First-principles data

* cubic ZrO2 in Fm-3m: PBE average volume per atom 11.2 A^3/atom; vs experiment: volume 11.34 Å³/atom (diffraction)
* cubic InN: r2SCAN average volume per atom 15.7 A^3/atom; vs experiment: InN (P63mc): volume 15.39 Å³/atom (diffraction)
* CuAl3 in P-6m2: PBEsol average volume per atom 14.8 A^3/atom
* NbAsP in Cm: SevenNet-0 (machine-learned potential) average volume per atom 17.6 A^3/atom
* cubic PbZrO3 in Pm-3m: PBE average volume per atom 14.6 A^3/atom; vs experiment: PbZrO3 (Pbam): volume 14.27 Å³/atom (100 K, diffraction)
* Si3As4 in I-43d: PBE+D3(BJ) average volume per atom 20.4 A^3/atom
* Pd2GeSi in Pmn21, -1% (010) biaxial strain: PBEsol average volume per atom 15.0 A^3/atom
* W3MoSi8 in P2/m: PET-OMat-S (machine-learned potential) average volume per atom 13.7 A^3/atom
* MgTe in P63/mmc: LDA average volume per atom 30.5 A^3/atom; vs experiment: MgTe (P63mc): volume 33.00 Å³/atom (diffraction)
* SiGe in R-3m: PET-OMAD-S (machine-learned potential) average volume per atom 21.3 A^3/atom
* SiCO4 in P2, -2.4% (010) biaxial strain: CHGNet 0.3.0 (machine-learned potential) average volume per atom 9.7 A^3/atom
* Si5C4Ge in P3m1, at 16 GPa: RPBE+SOC average volume per atom 11.3 A^3/atom
* Ca2BiVO6 in I4/m: PET-OMat-S (machine-learned potential) average volume per atom 13.4 A^3/atom
* ZrSiO4 in Cmmm, at 12 GPa: PBEsol average volume per atom 9.8 A^3/atom; vs experiment: ZrSiO4 (I41/amd) at ambient pressure: volume 10.88 Å³/atom (diffraction)
* cubic diamond (C): r2SCAN average volume per atom 5.7 A^3/atom; vs experiment: volume 5.67 Å³/atom (323 K, diffraction)
* CaMnFeP2 in I-4m2, +2% (001) biaxial strain: PBE average volume per atom 15.1 A^3/atom